At the SevenNet-0 (machine-learned potential) level, Sc$_4$ZnPb [#187] shows a mean atomic volume of 22.6 Å³/atom.

According to optB88-vdW, hcp Li [P63/mmc] (+2.4% biaxial strain in the (11-20) plane) has a mean atomic volume of 20.7 Å³/atom. Measurements on unstrained Li (P63/mmc) find a volume of 21.34 Å³/atom (78 K, diffraction).

According to PET-OMAD-S+D3(BJ) (machine-learned potential), LiSbO2 [Pmma] (+3% biaxial strain in the (001) plane) (remark: doubtful: it relaxed to a cell whose proportions differ from the given one's by over 8%) has a mean atomic volume of 12.5 Å³/atom.

At the PBEsol level, wurtzite CdS [P63mc] (at 1 GPa) shows a mean atomic volume of 24.5 Å³/atom. Experiment gives CdS (P63mc) at ambient pressure a volume of 25.12 Å³/atom (diffraction).

According to SCAN, rock-salt titanium nitride [#225] has a mean atomic volume of 9.5 Å³/atom. Experimentally, it has a volume of 9.49 Å³/atom (diffraction).

According to WC, ZrNbN$_2$ [#156] has a mean atomic volume of 14.0 Å³/atom.

At the PBE level, fluorite-type Al$_2$Cu [#225] (ε$_{biax}$ = +3% in the (001) plane) shows a mean atomic volume of 16.8 Å³/atom. In the lab, unstrained Al2Cu (I4/mcm) shows a volume of 14.96 Å³/atom (diffraction).

According to PET-OMat-S (machine-learned potential), HCdOCl [#186] has a mean atomic volume of 16.0 Å³/atom. Experiment gives it a volume of 14.87 Å³/atom (diffraction).

At the PET-OMAD-S (machine-learned potential) level, PdAgCuIn [#156] shows a mean atomic volume of 16.2 Å³/atom.

According to PET-OMat-S (machine-learned potential), HfTiV$_2$O$_8$ [#44] has a mean atomic volume of 11.0 Å³/atom.

According to MACE-MPA-0 (machine-learned potential), monoclinic NiMnB₂P₂ [#6] (biaxially strained by +2.4% in the (010) plane) has a mean atomic volume of 10.9 Å³/atom.

At the PBEsol level, HfAu [#221] shows a mean atomic volume of 19.0 Å³/atom.